Within r²SCAN+U, VBr3 (vanadium bromide) (space group P-1) (remark: the magnetic order is undecided) is found to have a net magnetic moment of 0.5 μB/atom. Within r²SCAN+U, CuVF7 (copper vanadium fluoride) (space group Imma) is found to have a formation energy of -2.5 eV/atom. Within r2SCAN, hexagonal BaCl2 is found to have a formation energy of -2.9 eV/atom. In experiments on BaCl2 (Pnma), the formation enthalpy is -2.972 eV/atom (298 K). the Hf-Zr-Al compound Hf3Zr3Al4 (space group Cmmm) was studied in r2SCAN, where its density equals 7.60 g/cm³, its energy above competing phases equals 35 meV/atom, its cohesive energy equals 5.47 eV/atom and its states at Fermi level equals 0.92 per eV per atom. Within r²SCAN+U, Ti2O2F (space group C2/c) is found to have a largest atomic moment of 0.97 μB, a magnetisation of 0.00 T and a lead of parallel spins over the best other order of -47 meV per magnetic atom. Within PBE, Ba2CrMoF6 (barium chromium molybdenum fluoride) (space group I4/mmm) is found to have a largest atomic moment of 3.23 μB, a magnetisation of 0.00 T and a size of the spin polarisation at Fermi level of 0.0 %. Within PBEsol, fully quasi-harmonic, the Lu-Th-Pd compound LuThPd2 (space group Amm2) is found to have a mean linear thermal expansion at 300 K in the full quasi-harmonic approximation by PBEsol of 10.0 10⁻⁶/K. Within r²SCAN+rVV10, NdSn2Sb2 (neodymium tin antimonide) (space group Fmmm) is found to have a volume of 29 Å³/atom. Within PBE, CrHf2O5 (chromium hafnium oxide) (space group C2/m) is found to have a largest atomic moment of 2.92 μB, a magnetisation of 0.00 T and a lead of parallel spins over the best other order of -13 meV per magnetic atom. MnGaAlTe4 (manganese gallium aluminum telluride) (space group I-4) was studied in r2SCAN, where its formation energy equals -0.5 eV/atom. Within r2SCAN, B2 IrAl (space group Pm-3m) is found to have a formation energy of -1.0 eV/atom. As measured, it has a formation enthalpy of -185 kJ/mol (give or take 0.018, by direct synthesis calorimetry). CsLi3Cl4 (cesium lithium chloride) (space group P-62c) was studied in r2SCAN, where its calculated least direct gap equals 5.60 eV. the Li-Mg-Tl compound Li2MgTl (space group F-43m) was studied in PBE, where its calculated band gap equals 0.0 eV. Cr4Ge2O9 (space group C2/m) was studied in r²SCAN+U, where its formation energy equals -2.1 eV/atom. Within PBE, La3Os2Cu2Br2 (lanthanum osmium copper bromide) (space group P3m1) is found to have a formation energy of -0.7 eV/atom. GdVWO6 (gadolinium vanadium tungsten oxide) (space group P312) was studied in r2SCAN, where its largest atomic moment equals 6.86 μB and its magnetisation equals 0.52 T.